{"formula": "FePdNi₂", "sg": "P4/mmm, tetragonal", "xc": "EAM (force field)", "lowest ω_opt(Γ) (< 0 if imaginary) [cm^-1]": 151.2}
{"formula": "CoNi4Si10", "sg": "I4/mmm", "case": "-3% uniaxial strain along [100]", "xc": "r2SCAN", "theoretical E_gap [eV]": 0.00}
{"formula": "AuZn2", "sg": "I4/mmm", "xc": "LAK", "electronic density of states near the Fermi level (within about 0.2 eV) [states/eV per atom]": 0.244, "mean Fermi velocity ⟨vF⟩ [10⁵ m/s]": 12.50}
{"formula": "θ-aluminium oxide", "sg": "C2/m, monoclinic", "case": "biaxially strained by +0.8% in the (001) plane", "measured": "unstrained Al2O3 (θ, C2/m): band gap 7.4 eV", "xc": "PBE", "theoretical E_gap [eV]": 4.34}
{"formula": "Cs₂Pb₂Br₃I₃", "sg": "Pmmm, orthorhombic", "xc": "SCAN", "orientationally averaged effective hole mass (harmonic average) [m0]": 0.171}
{"formula": "W3MoS8", "sg": "Pmm2", "case": "-0.5% biaxial strain in the (010) plane", "measured": "Mo0.25W0.75S2 (alloy, P63/mmc): band gap 2.27 eV (1 layer, 300 K, scanning tunnelling spectroscopy)", "xc": "optB88-vdW", "theoretical minimum vertical band gap [eV]": 1.409}
{"formula": "Hf2ZrTiO8", "sg": "I-42m", "case": "-1% uniaxial strain along [110]", "xc": "PET-OMAD-S (machine-learned potential)", "elastic strain energy [meV per atom]": -0.083, "uniaxial stress σ (positive in tension) [GPa]": 0.234}
{"formula": "ScGa₂Al₃N₆", "sg": "Cm, monoclinic", "xc": "PBE", "calculated density [g cm⁻³]": 4.156, "mean NN distance [angstrom]": 1.932, "cell length a [angstrom]": 11.69, "b [angstrom]": 3.219, "lattice parameter c [angstrom]": 7.640, "β (conventional cell) [deg]": 103.8}
{"formula": "HfTi₃O₈", "sg": "I4̄2m, tetragonal", "xc": "SevenNet-l3i5 (machine-learned potential)", "cell volume per atom [Å3/atom]": 10.4}
{"formula": "Sr₂ScMnO₅F", "sg": "Pmmm, orthorhombic", "xc": "PBEsol", "remark": "not the ground state", "calculated density [g cm⁻³]": 5.112, "mean NN distance [angstrom]": 2.069, "cell length a [angstrom]": 3.935, "b [angstrom]": 3.943, "lattice parameter c [angstrom]": 7.832, "average Sc-site bond length (6 nearest neighbors) [angstrom]": 2.003}
{"formula": "CoAl (cobalt aluminide)", "sg": "P2₁3, cubic", "case": "biaxially strained by +2.4% in the (111) plane", "measured": "unstrained CoAl (Pm-3m): density 6.04 g/cm³ (given as specific gravity)", "xc": "PBEsol", "cell length a [angstrom]": 4.589, "calculated density [g cm⁻³]": 5.912, "mean NN distance [angstrom]": 2.382, "minimum first-shell distance around Al [angstrom]": 2.348, "first-shell Al bond distance (max.) [angstrom]": 2.893, "ε⊥ (normal to the (111) plane) [%]": -1.917}
{"formula": "Li₂TaNbO₆", "sg": "P4/m, tetragonal", "xc": "RPBE", "conduction-band effective mass [m0]": 0.47}